Simulation summary

- Sr5MgN2Sb2 (space group I4/mmm): GGA-PBEsol volume 25.2 Å³ per atom
- AlBP2 (space group P-4m2), -1% uniaxial strain along [110]: r2SCAN+D3(BJ) volume 15.6 Å³ per atom
- ordered Mg0.4Cd0.6Se (space group R3m): r²SCAN volume 27.8 Å³ per atom
- Ta10CoCu (space group C2/m): GGA-PBEsol volume 16.6 Å³ per atom
- Y2Zr2ZnCd3 (space group I4mm): r²SCAN volume 22.9 Å³ per atom
- Ca3BN3 (space group P4/mmm): GGA-PBEsol volume 14.3 Å³ per atom; vs measured: volume = 14.78 Å³/atom (diffraction)
- Hf2N2O (space group I4/mmm): SevenNet-l3i5 (machine-learned potential) volume 17.4 Å³ per atom
- InGaB2N4 (space group I-42m), -0.8% biaxial strain in the (110) plane: PET-OMat-S (machine-learned potential) volume 9.3 Å³ per atom
- In2Al2NP3 (space group Pmm2): rVV10 volume 20.6 Å³ per atom
- galena (PbS), +1% uniaxial strain along [110]: DFT-LDA volume 25.1 Å³ per atom; vs measured: unstrained PbS (Fm-3m): volume = 25.98 Å³/atom (200 K, diffraction)
- BaCu2SiSe2Te2 (space group C2): PET-OMat-S (machine-learned potential) volume 28.1 Å³ per atom
- Ag2PtPd (space group P4/mmm): MS1 volume 15.7 Å³ per atom
- LaCoPt2Al2 (space group Cccm): r²SCAN volume 17.2 Å³ per atom
- Zr4PdAu (space group P4/mmm): HSE volume 20.5 Å³ per atom
- MgLuNS (space group P4/mmm): GGA-PBEsol volume 15.3 Å³ per atom
- Ta8Co3C (space group P422): r2SCAN+rVV10 volume 14.6 Å³ per atom
- Fr2MoAuI6 (space group Fm-3m): r²SCAN volume 40.3 Å³ per atom
- Au3Ga2B (space group Pmm2): r2SCAN-L volume 16.8 Å³ per atom
- Ba2AuP (space group Fm-3m), +0.75% biaxial strain in the (111) plane: PBEsol+D3 volume 29.1 Å³ per atom
- Cs2TiI6 (space group Fm-3m): HSE volume 44.9 Å³ per atom
- Sr4CdHgAs4 (space group Cm), +0.5% biaxial strain in the (001) plane: r²SCAN volume 29.1 Å³ per atom
- Sc2O3 (space group C2/m): r2SCAN+D3(BJ) volume 11.9 Å³ per atom; vs measured: Sc2O3 (Ia-3): volume = 11.89 Å³/atom (296 K, diffraction)
- Ta2AlB (space group P63/mmc): PET-OMat-S (machine-learned potential) volume 15.3 Å³ per atom
- BaCaBiBr (space group R-3m): PET-OMat-S (machine-learned potential) volume 40.8 Å³ per atom